Computed values

At the PBE+D3(BJ) level, the (110) face of pyrite-type ZnSe2 (9.0 Å thick film) shows an electron affinity of 4.36 eV.

At the PW91 level, monoclinic ordered Al0.5Ga1.5O3 (space group Pm) (remark: doubtful: it includes the strain energy of another functional's geometry) shows an energy of mixing from Al2O3 and Ga2O3 in the R3m structure of 40.80 meV/atom.

According to vdW-DF2, the (11-20) face of trigonal ordered Cs0.5K0.5Br (space group P-3m1) (9.4 Å thick film) (remark: doubtful: it includes the strain energy of another functional's geometry) has a surface energy of 0.30 J/m².

According to SevenNet-0 (machine-learned potential), a neutral H vacancy (4-fold site) in TiNbH4 (space group R-3m) (24-atom cell, from the pure elements) has a formation energy of 0.30 eV.

According to PBE+D3(BJ), a neutral S vacancy (site 2 of 3) in Ga4SeS3 (space group P3m1) (32-atom cell) has a mean outward shift of the defect site's first shell of neighbours of -0.193 Å and a largest shift of a host atom of 0.196 Å.

At the LDA level, the (101) face of tetragonal CuO (space group P42/mmc) (10.3 Å thick film) shows a calculated band gap of 0.00 eV.

According to PBE, the (001) face of orthorhombic ZnMg2O3 (space group Immm) (13.6 Å thick film) has a mean distance to the nearest neighbour of 2.077 Å, a distance between the film's outermost nuclei of 12.09 Å and a shortest distance between two atoms of 2.011 Å.

According to r2SCAN, cubic Li (space group Im-3m) has a density of states within about 0.4 eV of the Fermi level of 0.445 states/eV per atom.

At the PBE level, tetragonal Zr2PbBaO6 (space group P4/mmm) (remark: doubtful) shows a hole mass (harmonic mean over directions) of 1.681 m_e.

According to PET-OMAD-S (machine-learned potential), the (11-20) surface of HfMoN2 (space group P-6m2) (7.3 Å film) has a surface energy of 2.31 J/m².

At the LDA level, the (110) face of fluorite-type CuAl2 (4.0 Å thick film) (remark: doubtful: it includes the strain energy of another functional's geometry) shows a surface energy of 1.48 J/m².

At the PET-OMat-S (machine-learned potential) level, trigonal Al2W3Ti3C4 (space group P-3m1) shows a bulk modulus of 186 GPa.

According to rSCAN, spinel GaFe2O4 has a density of states within about 0.4 eV of the Fermi level of 0.376 states/eV per atom, a spin polarisation near the Fermi level of -100 % and a largest spin moment on one atom of 3.919 μB.

At the MACE-MPA-0+D3(BJ) (machine-learned potential) level, rhombohedral Ga3ScO6 (space group R-3) shows an elastic constant C44 of 58.48 GPa, a highest zone-centre vibration of the computed cell of 653.1 cm⁻¹, an energy of mixing from Ga2O3 and Sc2O3 in the R-3 structure of 16.83 meV/atom, a Poisson's ratio (Hill average) of 0.284, a longitudinal speed of sound in a polycrystal of 7.054 km/s and a transverse speed of sound in a polycrystal of 3.871 km/s.

At the PBE level, Si_C^0 in orthorhombic TaSiCSn (space group Pmm2) (32-atom simulation cell) shows a density of states within about 0.4 eV of the Fermi level of 0.363 states/eV per atom.

At the PBEsol level, Li_i^0 in tetragonal Ti2CaSrO6 (space group I-42m) (40-atom simulation cell) shows a largest shift of a host atom of 0.541 Å.

According to r2SCAN, V_Sn^0 (site 2 of 2) in tetragonal Sn4PbTe5 (space group I4/mmm) (30-atom simulation cell) has a mean outward shift of the defect site's first shell of neighbours of -0.002 Å and a largest shift of a host atom of 0.198 Å.

At the PBEsol level, the (10-10) face of lithium-intercalated graphite (LiC6) (7.5 Å thick film) shows a density of states within about 0.2 eV of the Fermi level of 0.306 states/eV per atom.

According to PBEsol, tetragonal ordered Al0.5In0.5P (space group P-4m2) has a calculated band gap of 1.49 eV. In experiments on Al0.5In0.5P (alloy, F-43m), the smallest direct gap is 2.61 eV (film, 6e+17 carriers per cm³, p-type cladding layer in laser structure, photoreflectance).

According to vdW-DF-C09, tetragonal PbSnZr2Ba4O12 (space group I4/mmm) (remark: doubtful: it includes the strain energy of another functional's geometry) has an energy of mixing from Ba2ZrPbO6 and Ba2ZrSnO6 in the P4/mmm structure of -1.401 meV/atom.

According to PBE, the (100) face of monoclinic ordered PbSe0.8Te0.2 (space group C2/m) (12.6 Å thick film) (remark: doubtful: it includes the strain energy of another functional's geometry) has a surface energy of 0.33 J/m².

At the PBEsol+D3 level, the (110) face of zinc-blende GaN (space group F-43m) (6.4 Å thick film) shows an electron affinity of 4.16 eV. Experimentally, GaN (P63mc) has an electron affinity of 4.1 eV (n-type).

According to RPBE+D3, the (11-20) face of trigonal Zn3SeTe2 (space group P3m1) (6.4 Å thick film) (remark: doubtful: it includes the strain energy of another functional's geometry) has a surface energy of 0.38 J/m².

According to HSE06@PBE, the (010) surface of MgZn2O3 (space group Imm2) (9.8 Å film) has a calculated band gap of 3.39 eV. Measurements on MgZn2O3 (alloy, P63mc) find a band gap of 3.99 eV (film, optical transmission).

According to MACE-MPA-0 (machine-learned potential), the (010) face of orthorhombic NbTaAsP (space group Imm2) (6.8 Å thick film) has a surface energy of 2.10 J/m².

At the MACE-MPA-0+D3(BJ) (machine-learned potential) level, HfGeSn2O8 (space group I-4m2) shows a formation energy of -1.94 eV per atom.

According to PET-MAD-S 1.6+D3(BJ) (machine-learned potential), a two-dimensional crystal of monoclinic BiSbTe3 (space group P21/m) (2-layer stack) has a cleavage energy of 0.33 J/m².

According to optB86b-vdW, V_Ge^0 (site 5 of 6) in monoclinic Ge6Si (space group C2/m) (supercell size: 56 atoms, chemical potential limit: Ge-rich) (remark: doubtful: it includes the strain energy of another functional's geometry) has a formation energy of 1.87 eV.

At the PBEsol level, a neutral Al-on-Ti antisite in TiCu6Al (space group Pmm2) (32-atom cell) shows a density of states within about 0.4 eV of the Fermi level of 0.421 states/eV per atom.

According to PBEsol, Al_Sn in rhombohedral ordered Sn0.25Si0.75 (space group R-3m) (site fraction 1/8) has a density of states within about 0.4 eV of the Fermi level of 0.098 states/eV per atom.

At the LDA+U level, triclinic SnCuF6 (space group P-1) shows a largest spin moment on one atom of 0.806 μB.

According to r2SCAN, O_i^0 in rhombohedral Ta2BP (space group R-3m) (relative to the pure elements, supercell of 28 atoms) has a formation energy of -0.74 eV.